| Formula | Space group | Case | Method | Remark | top zone-centre optical mode [cm⁻¹] | measured |
|---|---|---|---|---|---|---|
| BaAl2B2O7 | R32, rhombohedral | -1.5% (0001) biaxial strain | GGA-PBEsol | without LO-TO splitting | 1289 | - |
| CdInGaTe4 | P222, orthorhombic | - | PBEsol+D3(BJ) | without LO-TO splitting | 215 | - |
| LaAlO3 (lanthanum aluminum oxide) | I4/mcm, tetragonal | +2% (001) biaxial strain | GGA-PBE | without LO-TO splitting | 715 | - |
| In2GaAs3 | I-4m2, tetragonal | - | LDA | without LO-TO splitting | 244 | - |
| hexagonal-diamond Ge | P63/mmc | -2.4% biaxial strain in the (10-10) plane | MACE-MPA-0+D3(BJ) (machine-learned potential) | without LO-TO splitting | 302 | unstrained Ge (4-layer polytype, P63/mmc): highest zone-centre phonon = 299 cm⁻¹ (powder, Raman) |
| AgAuGa2O4 | P-6m2, hexagonal | - | GGA-PBEsol | without LO-TO splitting | 686 | - |
| HfSnS4 | P-3m1, trigonal | (0001) in-plane biaxial strain of +2.4%, no out-of-plane cell relaxation | PBE+D3(BJ) | without LO-TO splitting | 336 | - |
| rock-salt titanium mononitride | - | - | LDA | without LO-TO splitting | 554 | - |
| h-BN | P63/mmc | +1.6% uniaxial strain along [1-100] | GFN1-xTB (tight binding) | without LO-TO splitting | 1233 | unstrained BN (hexagonal, P63/mmc): highest zone-centre phonon = 1370 cm⁻¹ (Lorentz oscillator parameters from literature infrared data) |
| GaAlO3 | R-3c | - | GGA-PBEsol | without LO-TO splitting | 711 | - |
| GeSi2N4 | R3m, rhombohedral | - | GGA-PBEsol | without LO-TO splitting | 931 | - |
| ordered MgS0.6Te0.4 | R3m, rhombohedral | - | GGA-PBE | without LO-TO splitting | 381 | - |
| NiSi2 | Fm-3m | - | GGA-PBE | without LO-TO splitting | 312 | - |
| MoRu2Al | Fm-3m, cubic | pressure: 3 GPa | PET-OMat-S (machine-learned potential) | without LO-TO splitting | 308 | - |
| PbZnSSe | R3m, rhombohedral | with the lattice vectors of PbCdSSe | PET-OMat-S (machine-learned potential) | without LO-TO splitting | 256 | - |
| MgHgZnO3 | P3m1, trigonal | - | revPBE | without LO-TO splitting | 567 | - |